First-principles data

With PBEsol, we obtain for intermetallic FePdNiPt (P4/mmm) a volume of 13.0 Å³ per atom.
With PBE, we obtain for Cd2ZnS2Se (P3m1) a calculated band gap of 1.02 eV.
Calculations on ordered Cd<sub>0.5</sub>Hg<sub>0.5</sub>BeTe<sub>2</sub> (P3m1) with PET-OMat-S (machine-learned potential) yield a volume of 29.3 Å³ per atom.
With HSE06, we obtain for AlBN2 (Imm2) (+1.6% uniaxial strain along [010]) a calculated smallest direct gap of 4.000 eV.
Calculations on ordered Al<sub>0.75</sub>Ga<sub>0.25</sub>N (Pm-3m) (+2.25% equibiaxial strain in (001), other strain components zero) with PBEsol yield a lowest optical phonon at the zone centre (negative if imaginary) of 200.2 cm⁻¹, a mean electronic relative permittivity of 6.043 and a long-wavelength refractive index (mean over directions) of 2.458.
With GW (G0W0 from PBE), we obtain for orthorhombic SeSn (Pnma) (uniaxially strained by +0.75% along [010]) (remark: doubtful: the k-points may have missed a band edge, or a crossing of bands) a calculated band gap of 0.86 eV. In experiments on unstrained SeSn (Pnma), the band gap is 0.86 eV (300 K, indirect).
Calculations on ordered In<sub>0.25</sub>Ga<sub>0.25</sub>Al<sub>0.5</sub>Sb (Amm2) with PBE+D3 yield a calculated band gap of 0.19 eV.
With PBEsol, we obtain for Ni7Si4 (P-6m2) a calculated band gap of 0.00 eV.
With rev-vdW-DF2, we obtain for CdI2-type I<sub>2</sub>Mn (remark: not the ground state) a calculated band gap of 0.85 eV. Experimentally, I2Mn (P-3m1) has a band gap of 4.4 eV (film, 1 layer, scanning tunnelling microscopy and spectroscopy).
With WC, we obtain for intermetallic TiWAl<sub>6</sub> (P4/mmm) (under biaxial strain of -2.4% in the (001) plane) a density of states within about 0.2 eV of the Fermi level of 0.312 states/eV per atom.
With MACE-MPA-0 (machine-learned potential), we obtain for BN<sub>2</sub>Sc (Cm) (under biaxial strain of +0.8% in the (100) plane) an energy relative to the unstrained cell of 2.692 meV/atom and a mean in-plane stress, positive in tension of 3.233 GPa.
Calculations on AgMnAs (P4/nmm) with PBE yield a largest spin moment on one atom of 3.609 μB.
Calculations on Rb<sub>2</sub>Fe<sub>2</sub>ZnO<sub>4</sub> (rubidium iron zinc oxide) (C2/c) with r2SCAN yield a largest spin moment on one atom of 3.480 μB.
With mBJ, we obtain for ordered Sc<sub>0.6</sub>In<sub>0.4</sub>N (Immm) a mean electron effective mass of 0.44 electron masses.
With PBE+U, we obtain for MnO<sub>7</sub>Si<sub>2</sub>Sr<sub>2</sub> melilite a volume of 14.8 Å³ per atom. Experiment gives it a volume of 14.21 Å³/atom (293 K, diffraction).
With r2SCAN, we obtain for ordered W<sub>0.75</sub>Mo<sub>0.25</sub>O<sub>3</sub> (I4mm) (4 GPa) a change in volume of -2.408 %.
With r2SCAN+rVV10, we obtain for α-Hg<sub>2</sub>MoO<sub>4</sub> (uniaxially strained by +0.8% along [001]) a volume of 16.1 Å³ per atom.
With PET-OMAD-S (machine-learned potential), we obtain for Lu (P63/mmc) (-0.75% uniaxial strain along [0001]) a lowest optical phonon at the zone centre (negative if imaginary) of 66.28 cm⁻¹.
With PBEsol, we obtain for Fe<sub>4</sub>N (iron nitride) (Pm-3m) (uniaxially strained by +0.5% along [001]) a density of states within about 0.2 eV of the Fermi level of 1.221 states/eV per atom, a spin polarisation near the Fermi level of -35.77 %, a largest spin moment on one atom of 2.945 μB, an energy relative to the unstrained cell of 0.256 meV/atom and a uniaxial stress, positive in tension of 1.192 GPa. In the lab, unstrained Fe4N (γ' antiperovskite, Pm-3m) shows an ordered moment of 2.01 μB (for Fe, face-centre site Fe II).
With PBE, we obtain for MgCuAl4O8 (F-43m) a largest spin moment on one atom of 0.610 μB.
Calculations on TiS<sub>3</sub> (titanium sulfide) (P2<sub>1</sub>/m) (+1.5% equibiaxial strain in (001), other strain components zero) with LDA yield a calculated band gap of 0.22 eV. In the lab, unstrained TiS3 (P21/m) shows a band gap of 1.3 eV.
Calculations on ZrMoS4 (P-6m2) with PBE (remark: doubtful: it includes the strain energy of another functional's geometry) yield a formation energy of -1.04 eV per atom.
With SevenNet-0 (machine-learned potential), we obtain for Al<sub>8</sub>C<sub>3</sub>Si<sub>3</sub> (C2/m) (remark: doubtful: it relaxed to a cell whose proportions differ from the given one's by over 8%) a volume of 15.5 Å³ per atom.
With HSE06, we obtain for CdZnSnO4 (Pmc21) (at 8 GPa) a calculated smallest direct gap of 2.433 eV.